When the (11-20) surface of wurtzite ZnTe in P63mc (6.4 Å film) is calculated with GGA-PBEsol, the calculated band gap is 1.92 eV. Experiment gives ZnTe (P63mc) an optical gap of 3.13 eV (nanostructure, 1.5 nm, (11-20) face, UV-Vis absorption).